V2AuCu (P4mm) / r2SCAN / N(E) within ~0.2 eV of E_F: 1.145 states/eV per atom / ⟨v_F⟩: 2.460 10⁵ m/s / Drude plasma energy ħω_p averaged over directions: 4.397 eV / Drude plasma frequency for light polarized in the basal plane: 4.711 eV / Drude plasma frequency for light polarized along c: 3.690 eV / (ρλ)_avg over directions: 8.231 10⁻¹⁶ Ω m²
ordered ZnSe0.5Te0.5 (P3m1) / r2SCAN / calculated energy band gap: 1.00 eV [experiment: ZnSe0.5Te0.5 (alloy, F-43m): band gap = 2.3 eV]
CeOBr (P4/nmm) / PBEsol+U (remark: doubtful: the run may have ended in a false, metastable or unconverged electronic or spin state) / lowest zone-center optical phonon frequency (negative if imaginary): 76.38 1/cm
TiSi4C5 (P3m1) / PBEsol / CBM effective mass: 0.55 m0
LiAlC2O6 (R-3) / r2SCAN / average κ_L at 300 K: 11.87 W/(m·K) / κ_ph(300 K) perpendicular to the c axis: 15.27 W/(m·K) / κ_L along the c axis at 300 K: 5.085 W/(m·K) / orientation-averaged phonon thermal conductivity at 300 K for isotopically pure material: 11.94 W/(m·K)
wurtzite BP, +2.25% biaxial strain in the (11-20) plane / PBEsol / E_strain: 14.97 meV per atom / average in-plane normal stress (+ tensile, − compressive): 9.482 GPa
Ti6Ga2P (P-62m) / PBEsol / N(E) within ~0.2 eV of E_F: 0.823 states/eV per atom / G_H: 79.92 GPa / E_VRH: 201.6 GPa / C11: 248.5 GPa / C12: 82.41 GPa / C13: 101.6 GPa
A15 Cr3Pt, at 6 GPa / HSE06 (remark: doubtful: the run may have ended in a false, metastable or unconverged electronic or spin state) / lowest zone-center optical phonon frequency (negative if imaginary): -364.6 1/cm
pyrite-type PtSb2 (Pa-3), -2.25% biaxial strain in the (001) plane / LDA / volume per atom: 21.7 A^3/atom [experiment: unstrained PtSb2 (Pa-3): volume = 22.28 Å³/atom (diffraction)]
Nb2CuAg3 (P-6m2) / r2SCAN / N(E) within ~0.4 eV of E_F: 0.360 states/eV per atom / highest phonon frequency at q = 0 for the cell used in the calculation: 227.6 1/cm / mixing energy relative to NbCu2 and NbAg2 in the P6/mmm structure: 39.40 meV per atom
Tl2HfBr2I4 (C2/m) / TM / volume per atom: 35.8 A^3/atom
Cu10SnGe (C2/m), at 6 GPa / PBEsol / N(E) within ~0.4 eV of E_F: 0.284 states/eV per atom